Simulation summary

When Li3Tl (Fm-3m) (+1% biaxial strain in the (111) plane) is calculated with r2SCAN, the D(E) averaged from about 0.2 eV below to about 0.2 eV above EF is 0.368 states/eV per atom, the avg. Fermi velocity vF is 9.009 10⁵ m/s, the strain energy per atom is 0.695 meV atom⁻¹ and the ⟨σ∥⟩ (tension positive) is 0.603 GPa.
We ran LDA on LiTiPdTl (F-43m) (on the lattice of LiTiPdAl) and found that its theoretical direct gap Eg,dir is 1.209 eV.
When FrRuF6 (R-3) is calculated with PBEsol, the B0 is 8 GPa.
When CaHfIr2Al (I-4m2) is calculated with r2SCAN, the D(E) averaged from about 0.2 eV below to about 0.2 eV above EF is 0.468 states/eV per atom, the direction-averaged Drude plasma frequency is 3.735 eV, the intraband plasma frequency ωp (E ∥ ab) is 3.518 eV, the intraband plasma energy for polarisation parallel to the c axis is 4.134 eV, the product of resistivity and electron mean free path, averaged over directions is 18.32 10⁻¹⁶ Ω m² and the in-plane ρλ product is 20.94 10⁻¹⁶ Ω m².
When CrMo (Fd-3m) is calculated with r2SCAN, the softest optical mode frequency at q = 0 (negative if unstable) is 190.3 cm-1.
When Ba3Rh6Zn2Cd (C2/m) is calculated with LDA (remark: doubtful: it includes the strain energy of another functional's geometry), the BaRh2Zn–BaRh2Cd mixing energy (R-3m endmembers as reference) is 7.881 meV atom⁻¹.
When hcp Ir (P63/mmc) is calculated with r2SCAN, the mean atomic volume is 14.4 Å3/atom. Experimentally, Ir (Fm-3m) has a volume of 14.15 Å³/atom (diffraction).
We ran r2SCAN+rVV10 on Ge2SSe2Te (P3m1) and found that its softest optical mode frequency at q = 0 (negative if unstable) is 21.58 cm-1.